| formula | symmetry | system | functional | remark | result | experiment |
|---|---|---|---|---|---|---|
| Cu3 Sn1 | No. 194 | substitutional palladium on the tin site (Pd(Sn)), 1 in 6 | DFT-r2SCAN | - | density of states within about 0.4 eV of the Fermi level 0.284 states/eV per atom | - |
| Cl1 Lu1 Mo1 O4 | No. 2 | (010) face, 11.9 Å film | DFT (LDA) | - | calculated band gap 2.82 eV | - |
| Ni7 Pd1 Pt8 | No. 139 | middle pair | EAM (force field) | - | interaction energy of the pair (negative for attraction) -0.046 eV | - |
| Ti5In2Bi | Fmmm | - | HSE12 | - | density of states within about 0.4 eV of the Fermi level 0.498 states/eV per atom | - |
| Al2 Cu1 Pd1 | No. 225 | substitutional gold on the palladium site (Au(Pd)), 1 in 8 | r²SCAN+rVV10 | - | substitution energy 1.37 eV | - |
| Pt3 S4 Se4 Sn1 | No. 8 | - | PET-OMat-S+D3(BJ) (machine-learned potential) | - | bulk modulus 47 GPa | - |
| Cl2 H2 Mn1 O1 | No. 62 | (100) face, 4.4 Å film | DFT-HSE06 | - | net moment 0.83 μB/atom | - |
| Ga1 Rh5 Y6 | No. 12 | neutral gallium antisite on the rhodium site (Ga(Rh)) (site 3 of 3), 24-atom cell | DFT-r2SCAN | - | mean outward shift of the defect site's first shell of neighbours 0.049 Å; largest shift of a host atom 0.052 Å | - |
| Au1 Rb1 Te1 | No. 194 | (11-20) face, 9.4 Å film | WC | - | electron affinity 2.50 eV | - |
| Ba1 P1 Zn1 | No. 12 | - | r²SCAN+SOC | - | energy of formation -0.86 eV/atom | - |
| As3 P2 Sb1 Sc1 Y5 | No. 8 | - | DFT-r2SCAN | - | density 5.110 g/cm³; mean distance to the nearest neighbour 2.818 Å; lattice constant a 17.84 Å; lattice constant b 4.090 Å; lattice constant c 8.216 Å; β of the conventional cell 103.2 ° | - |
| Hf4 Ti1 W1 | No. 38 | - | DFT-r2SCAN | - | density of states within about 0.4 eV of the Fermi level 1.154 states/eV per atom; energy of mixing from Ti5W and Hf5W in the Cmmm structure 32.51 meV/atom | - |
| Co1 Ni2 Pd1 | No. 156 | (11-20) face, 7.7 Å film | MACE-MPA-0 (machine-learned potential) | - | surface energy 1.96 J/m2 | - |
| D03 Fe3Ga | Fm-3m | - | DFT (LDA) | - | density of states within about 0.4 eV of the Fermi level 1.107 states/eV per atom; spin polarisation near the Fermi level -5.69 %; largest spin moment on one atom 2.265 μB | ordered moment 2.18 μB (for Fe, 298 K, site D) |
| O4 Si1 Sr2 | No. 70 | - | MACE-MPA-0 (machine-learned potential) | - | energy of formation -3.15 eV/atom | O4 Si1 Sr2 (phase not stated): formation enthalpy -2304.5 kJ/mol (298 K) |
| Rh1 Ti3 Zn2 | No. 99 | (110) face, 8.8 Å film | DFT-r2SCAN | - | calculated band gap 0.00 eV | - |
| ordered In0.5Al0.5P | No. 8 | - | HISS+SOC | - | calculated widest gap near the Fermi level 2.480 eV; calculated gap between filled and empty levels 2.480 eV | In0.5Al0.5P (zincblende random alloy, F-43m): smallest direct gap 2.6 eV (film, low-temperature optical absorption) |
| Ge2 Si7 Sn3 | No. 8 | - | MS-B86bl | doubtful: it includes the strain energy of another functional's geometry | energy of formation 0.13 eV/atom | - |
| Se3 V2 | No. 11 | substitutional antimony on the selenium site (Sb(Se)) (3-fold site), 1 in 18 | rMS-RPBEl | - | density of states within about 0.4 eV of the Fermi level 0.680 states/eV per atom | - |
| Co1 P1 S1 | No. 14 | - | DFT-r2SCAN | - | calculated band gap 0.57 eV | Co1 P1 S1 (pyrite-type derivative, tetragonal): band gap 0.4 eV (298 K) |
| Ga4 Ge1 Sr2 Zn3 | No. 115 | neutral germanium antisite on the zinc site (Ge(Zn)) (4-fold site), 30-atom cell | DFT-r2SCAN | - | mean outward shift of the defect site's first shell of neighbours 0.035 Å; largest shift of a host atom 0.111 Å | - |
| KBH4 | P42/nmc | (001) surface, 6.5 Å film | DFT (LDA) | - | ionization energy 6.66 eV | - |
| HfZrSn | P-62m | - | DFT-HSE06 | - | calculated band gap 0.00 eV | - |
| Nb5Al | C2/m | Cd substituting for Al, 1 in 4 | DFT-r2SCAN | - | lattice constant a 4.527 Å; lattice constant b 13.67 Å; lattice constant c 3.450 Å; mean distance from the doped site to its 14 nearest neighbours 3.064 Å; change in volume per atom 0.825 % | - |
| KAlSeTe | I212121 | - | DFT-PBEsol | - | bulk modulus 23 GPa | - |
| B6 Np1 | No. 123 | neutral boron vacancy (V(B)) (site 2 of 2), 28-atom cell | DFT-PBEsol | - | mean outward shift of the defect site's first shell of neighbours -0.339 Å; largest shift of a host atom 0.775 Å | - |
| Al1 Pt2 | No. 62 | (100) face, 5.4 Å film | mBEEF | - | density of states within about 0.2 eV of the Fermi level 0.569 states/eV per atom | - |
| CaAgGe2 | Pnma | (001) surface, 11.1 Å film | DFT-PBEsol | - | work function 3.97 eV | - |
| Co1 Cu2 Ge1 S4 | No. 121 | substitutional silver on the copper site (Ag(Cu)), 1 in 8 | HISS | not the ground state | calculated widest gap near the Fermi level 2.193 eV; calculated gap between filled and empty levels 2.193 eV; net spin moment of the cell 12 μB; largest spin moment on one atom 2.631 μB | - |
| Fe1 Ge1 Ru1 Ti1 | No. 216 | (110) face, 8.3 Å film | DFT-r2SCAN | doubtful: the cells may be in different spin or electronic states, so their differences needn't come from the stated change | mean distance to the nearest neighbour 2.474 Å; shortest distance between two atoms 2.403 Å | - |
| Cu1 O4 S1 | No. 11 | - | HSE06+D3(BJ) | not the ground state | mean electron mass 3.31 m_e | - |
| Fe6 Ge6 Mn1 | No. 191 | - | MACE-MPA-0 (machine-learned potential) | - | elastic constant C44 48.32 GPa; Poisson's ratio (Hill average) 0.287; longitudinal speed of sound in a polycrystal 5.117 km/s; transverse speed of sound in a polycrystal 2.796 km/s; elastic Debye temperature 390.1 K | - |